Crystal, Space group, Case, Theory, Remark, Result, lab value
HgGaAlSe₄, No. 82, -, GW (G0W0@r²SCAN), -, calculated bandgap 2.33 eV, -
PtGa₄, No. 229, -, DFT-r2SCAN, -, total magnetic moment per atom 0.00 μ_B/atom, -
silver iodide (AgI), No. 8, -, DFT-r2SCAN, -, clamped-ion dielectric permittivity ε(∞) 5.43; minimum optical phonon frequency at q = 0 14 cm^-1; highest zone-centre vibrational frequency including the LO shift 150 cm^-1; mean polar phonon frequency 28 cm^-1, AgI (phase not stated): electronic permittivity = 4.91 (low temperature)
CaTaN₂, No. 166, -, DFT-PBEsol, -, ω_ln 23.3 meV; λ_L (clean limit) 50 nm; ξ_clean 41 nm; Fermi-surface variation of the superconducting energy gap Δ 28 %; twice the first moment of the Eliashberg function α²F(ω) 1222 meV², -
Th3P4-type La₃Te₄, -, -, r²SCAN+rVV10, -, V/N 32.2 A^3/atom, volume = 31.88 Å³/atom (diffraction)
La₂YbPd₂, No. 65, -, DFT-PBEsol, -, phonon-limited electrical resistivity at 300 K in the lowest-resistivity direction 39.54 μΩ·cm; ratio of the largest to the smallest principal resistivity 1.86; phonon-limited electrical resistivity at 77 K from the Ziman formula 11.14 μΩ·cm; temperature coefficient of the phonon-limited resistivity at 300 K 0.34 % per K; Drude relaxation time at 300 K 9.3 fs; Drude plasma frequency ω_p from PBEsol 3.27 eV, -
LiAuAs₂Te₄, No. 12, -, r²SCAN+rVV10, -, calculated smallest valence-to-conduction band separation at the same k-point 0.56 eV, -
Ti₂NbGeC₂, No. 194, -, DFT-PBEsol, -, total magnetic moment per atom 0.00 μ_B/atom, -
RaHgTeS, No. 186, -, vdW-DF-cx, -, calculated bandgap 0.27 eV, -
CsGeBr₂Cl, No. 63, -, DFT-HSE06, -, calculated bandgap 3.12 eV, -
NbWCl₆F₂, No. 44, -, r²SCAN+rVV10, -, calculated density 3.73 g/cm³; energy above the convex hull of competing phases 133 meV/atom; E_coh per atom 4.15 eV atom⁻¹, -
Y2O2(CN2), P-3m1, -, DFT-r2SCAN, -, electron DOS mass 0.84 m0; effective electron mass m_n* in the direction of lowest mass 0.66 m0; largest principal value of the conduction-band effective mass tensor 1.55 m0; CB to CB+1 separation ΔE at the CBM k-point 1.38 eV; density of states effective mass of holes m_dh 8.55 m0; hole effective mass in the lightest direction 2.95 m0, -
Li5Pd4, P-3m1, -, isotropic Eliashberg theory in PBEsol, -, superconducting T_c within the isotropic approximation to Eliashberg theory 0.0 K, -
Li₃BiZn₂O₆, No. 12, -, "a calculation of effective masses (r²SCAN on HSE06's structure, without spin-orbit coupling)", -, hole effective mass in the lightest direction 2.29 m0; hole effective mass in the heaviest direction 4.87 m0; splitting between the top two valence bands at the VBM 0.24 eV; smallest vertical gap to the next band up among states near the conduction band edge 3.90 eV; minimum energy spacing between the highest and second-highest valence bands near the band edge 0.00 eV, -
LiBe₃AlS₅, No. 1, -, "r²SCAN, of the electrons alone", -, refractive index 2.153; birefringence 0.013, -
Th₂SnO₂, No. 139, -, "the learned potential PET-MAD, at its own relaxed structure and not DFT's", -, volume V after geometry optimisation with a machine-learned force field 20.82 A^3/atom; formation energy from a machine learning potential at its own optimized geometries -2.785 eV atom⁻¹; MLIP energy above competing phases (MLIP-relaxed structures) -8 meV/atom, -
CsRhPd₂Sb₂, No. 164, "wavelength: 633, thickness: 10", DFT-PBEsol, -, b* value 6; metric chroma (C*) 11; flat-surface solar absorptance 49 %; daylight transmittance at a film thickness of 10 nm 51 %; hyperbolic bandwidth 0.84 eV; ΔR between polarizations at 633 nm 26 points, -
BaGaSn, No. 156, -, "r²SCAN+rVV10, from the optical spectrum", -, ħω_p (Drude) 3.29 eV, -
Li₇Pt₄Bi₄, No. 215, -, r²SCAN+rVV10, -, hyperbolic bandwidth 0.00 eV; metric chroma (C*) 32; L* 65; a* 30; b* value 10; lowest plasma energy ħω_p over all polarisations 5.33 eV, -
Sb₃AsO₆, No. 166, -, DFT-HSE06, -, calculated bandgap 4.02 eV, -
niobium nitride (NbN), No. 221, -, DFT-r2SCAN, -, total magnetic moment per atom 0.00 μ_B/atom, -
BaPr₂ZnS₅, No. 140, -, DFT-r2SCAN, 4f moments left out, total magnetic moment per atom 0.00 μ_B/atom, -
TbMgNi₂, No. 225, -, DFT-r2SCAN, -, calculated density 7.52 g/cm³; electronic density of states at the Fermi level N(E_F) 0.694 per eV per atom, -
NiIr₃Be₂, No. 63, element: Ni, "a learned potential, harmonic, on a structure that the potential relaxed and DFT didn't", -, "frequency of the softest zone-centre optic mode with a machine-learning interatomic potential (negative when imaginary) 80 cm^-1; highest zone-centre mode wavenumber from an ML force field neglecting LO/TO splitting 468 cm^-1; lowest phonon frequency at cell-doubling wavevectors from a machine-learning potential (negative if imaginary) 51 cm^-1; most negative phonon frequency (MLIP, 0 if no imaginary modes) 0 cm^-1; highest phonon wavenumber calculated with a machine-learning force field 471 cm^-1; average vibrational frequency calculated with a machine-learned force field 252 cm^-1", -